Calculated properties

Hg3WN4 (No. 121) was studied in PET-MAD-S 1.6 (machine-learned potential), where its cell volume per atom equals 16.2 Å³ per atom. Within DFT-HSE06, zircon-type ScVO4 (No. 141) is found to have a theoretical band-gap energy of 4.14 eV. Experimentally, it has an optical gap of 3.49 eV (77 K, lowest band of the luminescence excitation spectrum).